Experiment gives NaBr (Fm-3m) a shear modulus of 11.58 GPa (NaCl structure, polycrystal, 298 K, Voigt-Reuss-Hill average of single-crystal constants, from single-crystal elastic constants), a Young's modulus of 29 GPa, a C11 of 39.7 GPa (300 K), a C12 of 9.95 GPa (single crystal, 240 K) and a C44 of 10.7 GPa (4.2 K). Calculations on rock-salt NaBr (No. 225) with PBE yield a modulus of rigidity (Hill average) of 11.29 GPa, a Young's modulus E in the Hill approximation of 28.41 GPa, an elastic stiffness coefficient c<sub>11</sub> of 38.79 GPa, an elastic stiffness coefficient c<sub>12</sub> of 9.93 GPa, an elastic stiffness coefficient c<sub>44</sub> of 9.58 GPa and a highest Gamma-point phonon wavenumber of the calculated cell of 137.4 cm^-1.
With MACE-MPA-0 (machine-learned potential), we obtain for WRuSi (F-43m) a modulus of rigidity (Hill average) of 78.80 GPa, a Young's modulus E in the Hill approximation of 215.3 GPa, an elastic stiffness coefficient c<sub>11</sub> of 353.8 GPa, an elastic stiffness coefficient c<sub>12</sub> of 225.8 GPa, an elastic stiffness coefficient c<sub>44</sub> of 90.57 GPa and a Poisson's ratio from the Hill-averaged bulk and shear moduli of 0.366.
With PBEsol, we obtain for half-Heusler LiZnP a modulus of rigidity (Hill average) of 55.03 GPa, a Young's modulus E in the Hill approximation of 130.9 GPa, an elastic stiffness coefficient c<sub>11</sub> of 135.4 GPa, an elastic stiffness coefficient c<sub>12</sub> of 37.83 GPa and an elastic stiffness coefficient c<sub>44</sub> of 59.65 GPa.
Measurements on Nb (Im-3m) find a shear modulus of 37.5 GPa (bcc), a Young's modulus of 104.9 GPa (bcc), a Poisson's ratio of 0.397 (293 K, isotropic aggregate), a longitudinal speed of sound of 5068 m/s (293 K), a transverse speed of sound of 2092 m/s (293 K) and a Debye temperature of 265 K (calorimetric, Debye fit near T = 0.3 theta). With r2SCAN, we obtain for Nb (Im-3m) (remark: doubtful) a modulus of rigidity (Hill average) of 26.75 GPa, a Young's modulus E in the Hill approximation of 76.37 GPa, a Poisson's ratio from the Hill-averaged bulk and shear moduli of 0.428, a longitudinal wave speed c<sub>L</sub> in a polycrystal of 4.968 km/s, a shear sound speed (polycrystalline) of 1.767 km/s and a Debye temperature from elastic wave velocities of 228.1 K.
With PBEsol, we obtain for intermetallic AuAg<sub>2</sub>Pd (No. 187) a modulus of rigidity (Hill average) of 42.04 GPa, a Young's modulus E in the Hill approximation of 115.5 GPa, an elastic stiffness coefficient c<sub>11</sub> of 210.7 GPa, an elastic stiffness coefficient c<sub>12</sub> of 133.8 GPa, an elastic stiffness coefficient c<sub>13</sub> of 107.9 GPa and an elastic stiffness coefficient c<sub>33</sub> of 243.7 GPa.
With EAM (force field), we obtain for Ag2CuAl (P3m1) a modulus of rigidity (Hill average) of 31.67 GPa, a Young's modulus E in the Hill approximation of 86.43 GPa, an elastic stiffness coefficient c<sub>11</sub> of 164.2 GPa, an elastic stiffness coefficient c<sub>12</sub> of 97.02 GPa, an elastic stiffness coefficient c<sub>13</sub> of 71.63 GPa and an elastic stiffness coefficient c<sub>33</sub> of 152.3 GPa.
With PBEsol, we obtain for intermetallic YHg (No. 221) a modulus of rigidity (Hill average) of 29.80 GPa, a Young's modulus E in the Hill approximation of 78.91 GPa, an elastic stiffness coefficient c<sub>11</sub> of 99.94 GPa, an elastic stiffness coefficient c<sub>12</sub> of 61.97 GPa, an elastic stiffness coefficient c<sub>44</sub> of 40.33 GPa and a highest Gamma-point phonon wavenumber of the calculated cell of 140.1 cm^-1.
With PET-OMAD-S (machine-learned potential), we obtain for ScB<sub>2</sub>C<sub>2</sub> (No. 127) a modulus of rigidity (Hill average) of 117.9 GPa, a Young's modulus E in the Hill approximation of 292.9 GPa, an elastic stiffness coefficient c<sub>11</sub> of 558.9 GPa, an elastic stiffness coefficient c<sub>12</sub> of 264.1 GPa, an elastic stiffness coefficient c<sub>13</sub> of 27.82 GPa and an elastic stiffness coefficient c<sub>33</sub> of 225.9 GPa.